Highest zone-center phonon (calculated without LO-TO splitting), by material and method

InS (Pnnm). Calculations give 317.7 cm⁻¹ with GGA-PBEsol, 338.1 cm⁻¹ with r²SCAN, 338 cm⁻¹ with r²SCAN+D3(BJ) and 318.7 cm⁻¹ with GGA-PBE. Measurements give 317.6 cm⁻¹ (single crystal, 300 K, Raman scattering).

zircon-type YAsO4 (I41/amd). Calculations give 903 cm⁻¹ with HSE06, 887 cm⁻¹ with r²SCAN, 850.9 cm⁻¹ with PET-OMAD-S (machine-learned potential), 863 cm⁻¹ with GGA-PBEsol and 836 cm⁻¹ with GGA-PBE. Measurements give 888 cm⁻¹ (powder, Raman) and 896 cm⁻¹ (Raman).

scheelite ZrGeO4. Calculations give 785.2 cm⁻¹ with PET-MAD-S 1.6 (machine-learned potential), 777 cm⁻¹ with LDA, 903.8 cm⁻¹ with rigid-ion Morse (force field), 760.4 cm⁻¹ with PET-OMAD-S (machine-learned potential), 764 cm⁻¹ with GGA-PBEsol, 809 cm⁻¹ with PBE0, 794 cm⁻¹ with r²SCAN and 807.4 cm⁻¹ with HSE06. Measurements give 802 cm⁻¹ (powder, Raman spectroscopy).

Cs2NaMn(CN)6 (P21/c). Calculations give 2179 cm⁻¹ with r²SCAN. Experiment gives 2122 cm⁻¹ (powder, infrared absorption).

PbCrO4 (P21/c). Calculations give 925 cm⁻¹ with r²SCAN. Measurements give 879 cm⁻¹ (295 K, Raman scattering).

monoclinic GaTe. Calculations give 283 cm⁻¹ with r²SCAN, 283 cm⁻¹ with LDA, 284 cm⁻¹ with HSE06, 286 cm⁻¹ with PBE0, 293.6 cm⁻¹ with PET-MAD-S 1.6+D3(BJ) (machine-learned potential), 262 cm⁻¹ with BEEF-vdW, 278 cm⁻¹ with GGA-PBEsol and 277 cm⁻¹ with PBE+D3. In the lab it is 284 cm⁻¹ (Raman scattering) and 283 cm⁻¹ (monoclinic layered, single crystal, 300 K, micro-Raman).

BaTeO3 (P21/c). Calculations give 765 cm⁻¹ with r²SCAN. Experiment gives 728 cm⁻¹ (powder, ATR infrared).

rock-salt CaS. Calculations give 226 cm⁻¹ with PBE0, 242.6 cm⁻¹ with LDA, 215.4 cm⁻¹ with GGA-PBE, 228.7 cm⁻¹ with r²SCAN, 225 cm⁻¹ with HSE06, 234 cm⁻¹ with vdW-DF3-opt2, 216.7 cm⁻¹ with PET-OMat-S (machine-learned potential) and 230 cm⁻¹ with SCAN. Measurements give 232 cm⁻¹ (infrared spectroscopy) and 229 cm⁻¹ (single crystal, infrared reflection).

KAuSe2 (P4/mbm). Calculations give 227 cm⁻¹ with r²SCAN+rVV10, 221.2 cm⁻¹ with PET-OMat-S (machine-learned potential), 225.7 cm⁻¹ with r²SCAN, 227.8 cm⁻¹ with r²SCAN+D3(BJ), 233.5 cm⁻¹ with HSE06, 207.3 cm⁻¹ with BEEF-vdW, 213.8 cm⁻¹ with optB88-vdW and 226.7 cm⁻¹ with GGA-PBEsol. In the lab it is 231 cm⁻¹ (far-infrared absorption).

Rb2O2 (Immm). Calculations give 841.6 cm⁻¹ with GGA-PBEsol, 828 cm⁻¹ with r²SCAN, 740.4 cm⁻¹ with SevenNet-l3i5 (machine-learned potential), 830.7 cm⁻¹ with PET-OMAD-S (machine-learned potential), 856.5 cm⁻¹ with LDA and 789.8 cm⁻¹ with GGA-PBE. Measurements give 782 cm⁻¹ (powder, Raman).

layered perovskite Sr2Nb2O7 (Cmc21). Calculations give 859 cm⁻¹ with r²SCAN, 877 cm⁻¹ with r²SCANh, 844.5 cm⁻¹ with GGA-PBEsol, 881.7 cm⁻¹ with HSE06 and 840.2 cm⁻¹ with SevenNet-0 (machine-learned potential). Measurements give 864.9 cm⁻¹ (300 K, Raman scattering).

brucite-type Mn(OH)2. Calculations give 3759 cm⁻¹ with r²SCAN+U+rVV10. Measurements give 3625 cm⁻¹ (powder, 295 K, infrared absorption).

black As. Calculations give 251.6 cm⁻¹ with PBE+D3(BJ), 269 cm⁻¹ with r²SCAN+rVV10, 247 cm⁻¹ with vdW-DF-cx and 250.4 cm⁻¹ with LDA. Experiment gives 257.9 cm⁻¹ (orthorhombic black-phosphorus type, polarised Raman spectroscopy) and 258 cm⁻¹ (orthorhombic, black phosphorus type, Raman spectroscopy).

SiS2-type BeBr2. Calculations give 581.4 cm⁻¹ with rev-vdW-DF2, 590.3 cm⁻¹ with PBE+D3(BJ), 596 cm⁻¹ with r²SCAN+rVV10, 598.1 cm⁻¹ with r²SCAN+D3(BJ), 603.5 cm⁻¹ with MACE-MPA-0+D3(BJ) (machine-learned potential) and 604 cm⁻¹ with PET-OMAD-S+D3(BJ) (machine-learned potential). Experiment gives 585 cm⁻¹ (powder, Raman spectroscopy).

orthorhombic SnWO4. Calculations give 975.2 cm⁻¹ with r²SCAN, 901.5 cm⁻¹ with PET-OMat-S (machine-learned potential), 944.2 cm⁻¹ with PET-OMAD-S (machine-learned potential), 997 cm⁻¹ with r²SCANh, 951.9 cm⁻¹ with GGA-PBEsol and 999.1 cm⁻¹ with HSE06. Measurements give 778 cm⁻¹ (powder, micro-Raman spectroscopy).

Na3AlH6 (P21/c). Calculations give 1590 cm⁻¹ with r²SCAN. Experiment gives 1556 cm⁻¹ (Raman).